Computed values

CuAgBi2O4 [C2/m] was studied in HSE06, where its cell volume per atom equals 18 A^3/atom.
Mo2TiS3Se3 [P3m1] was studied in rVV10, where its cell volume per atom equals 20 A^3/atom.
Within r²SCAN, Ba2MgS2Br2 [I4/mmm] (+1% biaxial strain in the (100) plane) is found to have a cell volume per atom of 30 A^3/atom.
Within PET-MAD-S 1.6 (machine-learned potential), LaCu5F8 [I-4m2] is found to have a cell volume per atom of 15 A^3/atom.
Within MS-PBEl, ScSi2 (scandium disilicide) [Cmcm] is found to have a cell volume per atom of 17 A^3/atom. In the lab, ScSi2 (P6/mmm) shows a volume of 14.97 Å³/atom (diffraction).
CsCaBr2Cl [Cmmm] was studied in PBEsol, where its cell volume per atom equals 34 A^3/atom.
Within PBEsol, CdMg3Te4 [R3m] is found to have a cell volume per atom of 34 A^3/atom.
double perovskite Ba2MgTeO6 was studied in r²SCAN, where its cell volume per atom equals 13 A^3/atom.